We ran PBE on Nb2FeB2 in Pmc2_1 and found that its maximum spin magnetic moment on a single atom is 1.870 μ_B.

When CoSnS3 in R3c (moments aligned ferromagnetically) is calculated with PBEsol, the maximum spin magnetic moment on a single atom is 0.761 μ_B.

We ran LDA on La2FeAlO6 in P4/mmm (under 12 GPa pressure) (remark: doubtful) and found that its maximum spin magnetic moment on a single atom is 1.856 μ_B.

We ran r2SCAN on Cs2Co2Ga2O7 in C2/m and found that its maximum spin magnetic moment on a single atom is 2.880 μ_B.

When VNiZn in Imm2 (using the VNiAg cell parameters) is calculated with PBEsol (remark: doubtful), the maximum spin magnetic moment on a single atom is 0.212 μ_B.

When hexagonal gadolinium sesquioxide in P-3m1 (-0.5% isotropic strain within the (0001) plane) is calculated with LDA (VWN), the maximum spin magnetic moment on a single atom is 6.874 μ_B.

We ran PBE+U on Sr3InCoO6 in R-3c and found that its maximum spin magnetic moment on a single atom is 0.000 μ_B.

When GaMn in Pm-3m is calculated with SCAN (remark: not the ground state), the maximum spin magnetic moment on a single atom is 3.338 μ_B.

Measurements on unstrained MnO2 (P42/mnm) find an ordered moment of 2.34 μB (for Mn). We ran PBEsol on β-MnO2 in P42/mnm (-2.4% biaxial strain in the (001) plane) (remark: doubtful: differences from other cells or methods may come from unequal k-meshes, smearings or other settings) and found that its maximum spin magnetic moment on a single atom is 2.107 μ_B.

In experiments on RbVBr3 (P63/mmc), the ordered moment is 1.5 μB (hexagonal, for V, extrapolated to 0 K). We ran PBE on RbVBr3 in P63/mmc and found that its maximum spin magnetic moment on a single atom is 2.616 μ_B.

Experiment gives AgCrS2 (R3m) an ordered moment of 2.66 μB (for Cr, 1.5 K, neutron powder diffraction). When AgCrS2 in R3m (spins alternating (10-10) planes) is calculated with PBEsol, the maximum spin magnetic moment on a single atom is 2.637 μ_B and the energy relative to the FM-initialized state is -16.55 meV per Cr atom.

We ran r2SCAN on NaV4Mn3O12 in P-1 and found that its maximum spin magnetic moment on a single atom is 4.270 μ_B.